First-principles data

MgCu2-type Pd₂Ba / PET-OMAD-S (machine-learned potential) / volume per atom: 21 Å³ per atom
In (Cmcm) / PET-OMAD-S (machine-learned potential) (remark: doubtful: it relaxed to a cell whose proportions differ from the given one's by over 8%) / volume per atom: 26 Å³ per atom; vs measured: In (I4/mmm): volume 25.49 Å³/atom (diffraction)
GaAs (gallium arsenide), +1.2% uniaxial strain along [111] / N12-SX / volume per atom: 23 Å³ per atom; vs measured: unstrained GaAs (F-43m): volume 22.59 Å³/atom (diffraction)
CaZn7O8 (P3m1), +1.5% biaxial strain in the (10-10) plane / r²SCAN / volume per atom: 13 Å³ per atom